DFT results

Calculations on HfCuKS₃ in No. 63 with HSE06 yield a calculated smallest direct band-gap energy E_g,dir of 1.68 eV and a calculated electronic band gap E_g with SOC included of 1.64 eV. Measurements on HfCuKS3 (Cmcm) find an optical gap of 1.7 eV (roughly, at an unstated temperature, by diffuse reflectance, on a powder).

With HSE06, we obtain for InFeLa₂O₆ in No. 14 a calculated smallest direct band-gap energy E_g,dir of 3.51 eV, a ρ of 6.90 g/cm³ and a ΔE vs. competing phases of 23 meV/atom.

With r²SCAN, we obtain for the (311) surface of rock-salt LaO in Fm-3m a surface energy γ of 1.04 J m-2.

Calculations on Ba₂Pb₄O₂H₂S₅ in No. 166 with HSE06 yield a calculated smallest direct band-gap energy E_g,dir of 1.41 eV.

Calculations on the (001) face of Au₂MoTi₂ in No. 139 with r²SCAN yield a r2SCAN E_ads(H₂O, molecular) of -0.30 eV.

Calculations on Zn₄Er₃Si₄ in No. 12 with PBEsol yield a formation energy of -0.52 eV atom⁻¹.

With r²SCAN, we obtain for Y₃Sb₅O₁₂ in No. 99 an elongation of the equilibrium crystal habit of 1, a flatness of the equilibrium crystal shape of 4.45, a fractional area of the dominant set of symmetry-equivalent faces on the Wulff polyhedron of 59 %, a weighted surface energy of the Wulff shape of 0.27 J m-2 and a formation energy at a particle size of 5 nm of -2.237 eV atom⁻¹.

Calculations on Cs₂TeO₄ in No. 62 with r²SCAN yield a volume per atom of 23.9 Å^3/atom.

With DD-r2SCANH with spin-orbit coupling, we obtain for Ti₄Sr₄Ge₅O₂₂ in No. 14 an offset of the lowest direct gap above the band gap computed with DD-r²SCANH of 0.00 eV.

With r²SCAN, we obtain for the (101) face of GaScCa₂O₅ in No. 62 a surface energy γ of 1.32 J m-2.

With r2SCAN+rVV10, we obtain for SnIn₂CdN₄ in No. 121 a formation energy of -0.04 eV atom⁻¹.

With r²SCAN, we obtain for BeBaTe₂ in No. 140 a high-frequency dielectric constant ε_∞ (r2SCAN) of 7.45.

Calculations on KTeOF₃ in No. 6 with HSEsol yield a calculated electronic band gap of 5.19 eV.

With r²SCAN, we obtain for AuAgTi₆ in No. 200 a volume per atom of 16.6 Å^3/atom.

Calculations on InNi₃N in No. 221 with r²SCAN yield a formation energy of -0.14 eV atom⁻¹.

Calculations on CdSiP2 in Pca21 with r2SCAN+rVV10 yield a ρ of 4.00 g/cm³, a ΔE vs. competing phases of -118 meV/atom and a cohesion energy of 3.59 eV atom⁻¹. Experimentally, CdSiP2 (I-42d) has a density of 3.97 g/cm³ (298 K, pycnometry).